Computed values

Task: estimate the r²SCAN+rVV10 result for the (110) surface of Mg3ScNi4 (P4/mmm) (4.4 Å film).
Answer: DOS within ~0.2 eV of EF 0.732 states/eV per atom

Experimentally, KMgBi (P4/nmm) has a = 4.881, c = 8.382 Å.
Q: What does DFT (r2SCAN) give for KMgBi (No. 129)?
A: The unit-cell parameter a is 4.894 Å and the cell length c is 8.400 Å.